Computed values

We ran PET-OMAD-S (machine-learned potential) on ordered Ga0.5Al0.5N [No. 156] (+2% biaxial strain in the (0001) plane) and found that its mean atomic volume is 11.3 Å³/atom.
When CaCAs2 [R-3m] is calculated with DFT (PBEsol), the mean atomic volume is 29.4 Å³/atom.
We ran GFN1-xTB (tight binding) on 6H-SiC [No. 186] and found that its mean atomic volume is 11.3 Å³/atom. Experimentally, it has a volume of 10.36 Å³/atom (6-layer polytype, diffraction).
When Li2O [No. 225] (at 9 GPa) is calculated with DFT (PBEsol), the mean atomic volume is 7.3 Å³/atom. As measured, Li2O (Fm-3m) at ambient pressure has a volume of 8.18 Å³/atom (diffraction).
When Nb [No. 229] is calculated with DFT (r2SCAN), the mean atomic volume is 18.0 Å³/atom. When Nb (Im-3m) is measured, the volume is 18.07 Å³/atom (diffraction).
When hexagonal diamond Si [No. 194] (at 4 GPa) is calculated with DFT (PBEsol), the mean atomic volume is 19.2 Å³/atom. In the lab, Si (Fd-3m) at ambient pressure shows a volume of 20.02 Å³/atom (298 K, diffraction).
We ran DFT (PBEsol) on TiTaN2 [No. 164] and found that its mean atomic volume is 10.1 Å³/atom.
We ran DFT (PBEsol) on L12 MgAg3 [No. 221] and found that its mean atomic volume is 17.0 Å³/atom. Experiment gives it a volume of 17.34 Å³/atom (diffraction).
When zinc-blende CdSe [No. 216] (at 2 GPa) is calculated with DFT (PBEsol), the mean atomic volume is 27.1 Å³/atom. Experimentally, CdSe (P63mc) at ambient pressure has a volume of 28.05 Å³/atom (diffraction).
When SrMg2Sb2 [P-3m1] (-2% biaxial strain in the (0001) plane) is calculated with DFT (PBEsol), the mean atomic volume is 28.9 Å³/atom. When unstrained SrMg2Sb2 (P-3m1) is measured, the volume is 29.96 Å³/atom (diffraction).
When CaGa [Cmcm] is calculated with PBE+D3(BJ), the mean atomic volume is 24.7 Å³/atom.
When ordered Ta0.5Nb0.5N [No. 25] is calculated with DFT (PBEsol), the mean atomic volume is 10.6 Å³/atom.
We ran MACE-MPA-0 (machine-learned potential) on In2GaAs2Sb [No. 119] and found that its mean atomic volume is 29.8 Å³/atom.
We ran DFT (PBEsol) on half-Heusler TiPtGe [F-43m] and found that its mean atomic volume is 17.3 Å³/atom.
When AlB2-type ScB2 [P6/mmm] (+1.6% biaxial strain in the (10-10) plane) is calculated with CHGNet 0.3.0 (machine-learned potential), the mean atomic volume is 10.3 Å³/atom. In experiments on unstrained ScB2 (P6/mmm), the volume is 10.08 Å³/atom (diffraction).
When L11 PtAg [No. 166] is calculated with EAM (force field), the mean atomic volume is 15.3 Å³/atom.
We ran rev-vdW-DF2 on SrAg2Sn2 [No. 139] and found that its mean atomic volume is 26.6 Å³/atom. In the lab, it shows a volume of 25.58 Å³/atom (diffraction).
We ran PET-OMat-S (machine-learned potential) on Pt [Fm-3m] (-1.6% uniaxial strain along [110]) and found that its mean atomic volume is 15.6 Å³/atom. Experimentally, unstrained Pt (Fm-3m) has a volume of 15.08 Å³/atom (diffraction).
When AgAl4 [No. 87] is calculated with EAM (force field), the mean atomic volume is 16.7 Å³/atom.
We ran PET-OMAD-S (machine-learned potential) on MgCu2-type SrAl2 [Fd-3m] and found that its mean atomic volume is 22.9 Å³/atom.
We ran PET-OMat-S (machine-learned potential) on NaCl-type SrS (at 2 GPa) and found that its mean atomic volume is 26.8 Å³/atom. As measured, SrS (Fm-3m) at ambient pressure has a volume of 27.14 Å³/atom (diffraction).
We ran DFT-LDA on hexagonal ReB2 and found that its mean atomic volume is 8.8 Å³/atom. In experiments on it, the volume is 9.08 Å³/atom (diffraction).
When TiWAl6 [P4/mmm] is calculated with DFT (PBEsol), the mean atomic volume is 15.1 Å³/atom.
When Al4PN3 [R3m] is calculated with DFT (PBEsol), the mean atomic volume is 12.4 Å³/atom.
We ran PET-MAD-S 1.6 (machine-learned potential) on Cu3NbS4 [No. 121] and found that its mean atomic volume is 18.6 Å³/atom. As measured, Cu3NbS4 (P-43m) has a volume of 20.80 Å³/atom (294 K, diffraction).
We ran AM05 on rock-salt ScAs [Fm-3m] and found that its mean atomic volume is 19.8 Å³/atom. Experiment gives it a volume of 20.39 Å³/atom (diffraction).
We ran DFT (PBEsol) on TaNbMo2 [P2/m] and found that its mean atomic volume is 16.3 Å³/atom.
When rutile-type SiO2 (at 7.5 GPa) is calculated with non-SCC DFTB (tight binding), the mean atomic volume is 7.4 Å³/atom. Experiment gives SiO2 (P42/mnm) at ambient pressure a volume of 7.75 Å³/atom (diffraction).
We ran PET-MAD-S 1.6 (machine-learned potential) on magnesite (MgCO3) [R-3c] and found that its mean atomic volume is 9.3 Å³/atom. Measurements on MgCO3 (R-3c) find a volume of 9.30 Å³/atom (diffraction).
We ran PBEsol+U on MgZnO2 [P-6m2] and found that its mean atomic volume is 10.6 Å³/atom.
We ran DFT (r2SCAN) on LiI [No. 186] and found that its mean atomic volume is 32.7 Å³/atom. Measurements on LiI (Fm-3m) find a volume of 27.00 Å³/atom (diffraction).
We ran PET-MAD-S 1.6 (machine-learned potential) on Ba2CuO2Cl [No. 166] and found that its mean atomic volume is 25.1 Å³/atom. Measurements on it find a volume of 24.99 Å³/atom (diffraction).